First-principles data

Calculations on the thorium cobalt hydride ThCo2H2 (space group P6/mmm) with SevenNet-0 (machine-learned potential) yield a V/N of 11.7 Å³ per atom.
With PBEsol, we obtain for ordered AlP0.5Sb0.5 (space group P4/mmm) a V/N of 19.8 Å³ per atom.
Calculations on Ba3ZrTi2O9 (space group P4mm) (-0.5% uniaxial strain along [001]) with PBEsol yield a V/N of 13.3 Å³ per atom.
As measured, FeSi2 (P4/mmm) has a volume of 12.47 Å³/atom (diffraction). With RPBE, we obtain for tetragonal iron disilicide a V/N of 12.7 Å³ per atom.
Experimentally, IrY (Pm-3m) has a volume of 19.65 Å³/atom (diffraction). Calculations on CsCl-type IrY with SevenNet-0 (machine-learned potential) yield a V/N of 20.3 Å³ per atom.
In experiments on unstrained InSb (F-43m), the volume is 33.85 Å³/atom (diffraction). With PBE, we obtain for zinc-blende InSb (space group F-43m) (-1% uniaxial strain along [001]) a V/N of 36.0 Å³ per atom.
With r2SCAN+rVV10, we obtain for the lanthanum yttrium copper antimonide LaYCu2Sb4 (space group P4mm) a V/N of 23.6 Å³ per atom.
Experiment gives SiO2 (P3221) a volume of 12.56 Å³/atom (298 K, diffraction). Calculations on silica (SiO2) (space group Cmce) with MACE-MPA-0 (machine-learned potential) yield a V/N of 17.7 Å³ per atom.
Calculations on Al2B2N3Sb (space group Cm) with PBEsol yield a V/N of 13.6 Å³ per atom.
With r2SCAN, we obtain for LaLuAl2O6 (space group P-3m1) (at 9 GPa) a V/N of 11.8 Å³ per atom.
Calculations on InBi2SbTe6 (space group R3m) with LDA yield a V/N of 31.9 Å³ per atom.
With SevenNet-l3i5+D3(BJ) (machine-learned potential), we obtain for In2Cu2Se3S (space group C2) (+0.8% strain applied along the [010] axis) a V/N of 23.5 Å³ per atom.
With MACE-MPA-0+D3(BJ) (machine-learned potential), we obtain for SnSi2C3 (space group I-4m2) (-2.4% biaxial strain in the (001) plane) a V/N of 11.7 Å³ per atom.
Calculations on GaInAsSb (space group Pmm2) with PBE yield a V/N of 29.8 Å³ per atom.
Calculations on the strontium hafnium tin oxide Sr2HfSnO6 (space group C2/m) with PBE yield a V/N of 13.8 Å³ per atom.
With rev-vdW-DF2, we obtain for GeSn2C3 (space group P3m1) (at 6 GPa) a V/N of 14.3 Å³ per atom.
Experiment gives C (Fd-3m) at ambient pressure a volume of 5.67 Å³/atom (313 K, diffraction). With PBEsol, we obtain for C (space group Fd-3m) (at 6 GPa) a V/N of 5.6 Å³ per atom.
Calculations on Sn2SbTaO6 (space group I4/m) with LDA yield a V/N of 13.8 Å³ per atom.
Experiment gives unstrained AlN (P63mc) a volume of 10.43 Å³/atom (diffraction). Calculations on wurtzite aluminum nitride (+2.4% (11-20) biaxial strain) with PBEsol yield a V/N of 10.8 Å³ per atom.
With r2SCAN, we obtain for the barium calcium magnesium phosphide BaCaMg4P4 (space group P2/m) (+2% (100) biaxial strain) a V/N of 24.1 Å³ per atom.
Calculations on Sr4As2O (space group I4/mmm) with PET-OMAD-S (machine-learned potential) yield a V/N of 26.7 Å³ per atom.
Calculations on the potassium sodium magnesium arsenide KNaMg2As2 (space group P4mm) (+1.5% (100) biaxial strain) with PBE yield a V/N of 26.3 Å³ per atom.
With r2SCAN+D3(BJ), we obtain for the tantalum tungsten molybdenum sulfide TaWMoS6 (space group P3m1) (-0.75% (0001) biaxial strain) a V/N of 18.1 Å³ per atom.
With r2SCAN, we obtain for the Rh-Pt-Ni-Al compound Rh3PtNi2Al6 (space group P4mm) (-2.25% (001) biaxial strain) a V/N of 12.8 Å³ per atom.